Calculated properties

When GaAs (cubic, F-43m) is measured, the density is 5.32 g/cm³ (298 K). rVV10 predicts that the gallium arsenide GaAs (space group P63/mmc, no. 194) has a density of 4.290 g cm⁻³, an average nearest-neighbor distance of 2.385 angstrom, a cell parameter a of 4.131 angstrom, a lattice parameter c of 7.578 angstrom and a mean bond length between the As site and its 3 nearest neighbours of 2.385 angstrom.

Experiment gives unstrained LaYS3 (P21/m) a band gap of 2.0 eV (at an unstated temperature). HSE06@PBE gives the lanthanum yttrium sulfide LaYS3 (space group P3m1, no. 156) (ε = +1% along [11-20], all other strain components zero) a theoretical VBM–CBM gap of 3.14 eV.